Computed values

According to HSE06+D3, trigonal Pt2Hf2S3Se5 [P3m1, no. 156] (uniaxially strained by -1% along [1-100]) has a lattice constant a of 3.633 Å, a lattice constant c of 23.44 Å, a density of 7.625 g/cm³, a mean distance to the nearest neighbour of 2.508 Å, a shortest distance from S to its first shell of neighbours of 2.404 Å and a longest distance from S to its first shell of neighbours of 2.528 Å.
When InTe (Fm-3m) is measured, a = 6.18 Å (cubic rocksalt, 300 K, powder X-ray diffraction). When InTe (tetragonal, I4/mcm) is measured, the density is 6.29 g/cm³. According to DFT-PBEsol, rock-salt InTe has a lattice constant a of 6.160 Å, a density of 6.890 g/cm³ and a mean distance to the nearest neighbour of 3.080 Å.